{"compound": "Sr2ZnO2Br2", "space_group": "C2/m", "system": "-1% biaxial strain in the (100) plane", "method": "B3LYP+SOC", "computed lowest direct bandgap [eV]": 5.503}
{"compound": "LaIn2BiTe3S", "space_group": "Pm", "method": "r2SCAN", "remark": "doubtful: the cell and its end members may not have kept one structure", "ΔH_mix relative to LaIn2BiTe4 (P2/m) and LaIn2BiS4 (P2/m) [meV atom⁻¹]": 20.89}
{"compound": "Ga4SnAs2Se", "space_group": "I-42m", "method": "TM", "enthalpy of formation [eV per atom]": -0.22}
{"compound": "NaAgF2", "space_group": "P63/mmc", "method": "PET-MAD-S 1.6 (machine-learned potential)", "lowest zone-centre optic mode frequency (negative when imaginary) [cm⁻¹]": 51.53}
{"compound": "CuAuO2", "space_group": "R-3m", "method": "MACE-MPA-0 (machine-learned potential)", "lowest zone-centre optic mode frequency (negative when imaginary) [cm⁻¹]": -135.4}
{"compound": "L12 niobium trialuminide", "method": "HSE06", "DOS within ~0.2 eV of E_F [states/eV per atom]": 0.422, "mean magnitude of the group velocity on the Fermi surface [10⁵ m/s]": 6.596}
{"compound": "NaBeAs", "space_group": "P-6m2", "method": "HLE16", "computed lowest direct bandgap [eV]": 2.473}
{"compound": "Fe6AlGaSi4", "space_group": "I4/mmm", "system": "-1.5% uniaxial deformation along [001]", "method": "HSEsol", "DOS within ~0.4 eV of E_F [states/eV per atom]": 0.184, "elastic strain energy [meV atom⁻¹]": 3.237, "uniaxial stress σ (positive in tension) [GPa]": -6.889}
{"compound": "LaSr4", "space_group": "R-3m", "method": "OFR2", "enthalpy of formation [eV per atom]": 0.12}
{"compound": "Mg3NBi", "space_group": "Pm-3m", "method": "r2SCAN", "elastic constant C44 [GPa]": 74.56, "Poisson's ratio (Voigt–Reuss–Hill average)": 0.195, "longitudinal sound speed in the polycrystalline material [km/s]": 5.342, "speed of sound (shear waves, polycrystal) [km/s]": 3.288, "Θ_D (elastic) [K]": 421.0}
{"compound": "Mg2STe", "space_group": "P3m1", "system": "-3% uniaxial strain along [0001], other dimensions held", "method": "PET-OMat-S (machine-learned potential)", "remark": "without LO-TO splitting", "highest Γ-point phonon frequency [cm⁻¹]": 373}
{"compound": "Rb2AcYTeS3", "space_group": "Pm", "method": "r2SCAN", "crystal density [g cm⁻³]": 4.494, "average distance from each atom to its closest neighbor [angstrom]": 3.001, "cell parameter a [angstrom]": 7.574, "b lattice parameter [angstrom]": 4.380, "unit cell dimension c [angstrom]": 8.361, "β (conventional cell) [degrees]": 108.8}
{"compound": "Mg6SiO8", "space_group": "Fm-3m", "method": "PBEsol", "lowest zone-centre optic mode frequency (negative when imaginary) [cm⁻¹]": 213.6, "average high-frequency dielectric constant": 3.083, "κ_l,avg (300 K) [W/m-K]": 15.53, "direction-averaged lattice contribution to the thermal conductivity at 300 K with every element isotopically pure [W/m-K]": 16.02, "static refractive index n(0) averaged over directions": 1.756, "linear birefringence (e-ray index minus o-ray index)": 0.000}
{"compound": "Hf2Ge", "space_group": "I4/mcm", "system": "+0.5% uniaxial deformation along [110]", "method": "optB88-vdW", "V/N [Å^3/atom]": 19.7}
{"compound": "monoclinic wolframite-type CuWO4", "space_group": "P2/c", "lab value": "CuWO4 (P-1): ordered moment = 0.67 μB (for Cu)", "method": "mTASK", "remark": "not the ground state", "maximum spin magnetic moment on a single atom [μB]": 0.725}
{"compound": "half-Heusler TiRhSb", "space_group": "F-43m", "method": "PBEsol", "lowest zone-centre optic mode frequency (negative when imaginary) [cm⁻¹]": 208.7, "average high-frequency dielectric constant": 18.77, "κ_l,avg (300 K) [W/m-K]": 22.28, "direction-averaged lattice contribution to the thermal conductivity at 300 K with every element isotopically pure [W/m-K]": 22.63, "static refractive index n(0) averaged over directions": 4.333, "linear birefringence (e-ray index minus o-ray index)": 0.000}
{"compound": "HInSe2", "space_group": "R3m", "method": "r2SCAN", "CBM effective mass [m_e]": 0.17}
{"compound": "GaCl (gallium(I) chloride)", "space_group": "Cmcm", "system": "+0.8% uniaxial deformation along [001]", "method": "r2SCAN+D3(BJ)", "remark": "doubtful: it relaxed to a cell whose proportions differ from the given one's by over 8%", "computed bandgap [eV]": 0.76}
{"compound": "Ag2ZnSiSe3S", "space_group": "P1", "method": "r2SCAN", "CBM effective mass [m_e]": 0.17}
{"compound": "β-NbNO", "system": "(010)-plane biaxial strain: +1%", "lab value": "NbNO (P21/c): band gap = 2.1 eV (film)", "method": "HSE06", "computed lowest direct bandgap [eV]": 3.086, "elastic strain energy [meV atom⁻¹]": 3.169, "mean biaxial stress (tension positive) [GPa]": 4.748}
{"compound": "HfTiNi2Ge4", "space_group": "P4mm", "system": "pressurized to 10 GPa", "method": "PBEsol+DMFT", "largest long-lived d-shell local moment in the paramagnetic state [μB]": 0.137, "largest equal-time local magnetic moment of any d shell [μB]": 1.626, "quasiparticle mass enhancement 1/Z": 1.212}
{"compound": "AlInAsBi", "space_group": "Pmm2", "method": "HSE06", "G_VRH [GPa]": 27.26, "isotropic Young's modulus in the Voigt–Reuss–Hill (VRH) scheme [GPa]": 69.41, "Poisson's ratio (Voigt–Reuss–Hill average)": 0.273, "longitudinal sound speed in the polycrystalline material [km/s]": 3.848, "speed of sound (shear waves, polycrystal) [km/s]": 2.150, "Θ_D (elastic) [K]": 229.4}
{"compound": "RuAgGaAl", "space_group": "F-43m", "method": "OFR2", "DOS within ~0.2 eV of E_F [states/eV per atom]": 0.481, "mean magnitude of the group velocity on the Fermi surface [10⁵ m/s]": 6.249}
{"compound": "V2MoTe6", "space_group": "C2/m", "system": "-1.5% uniaxial strain along [010]", "method": "HSE06+D3(BJ)", "remark": "doubtful", "DOS within ~0.2 eV of E_F [states/eV per atom]": 0.245}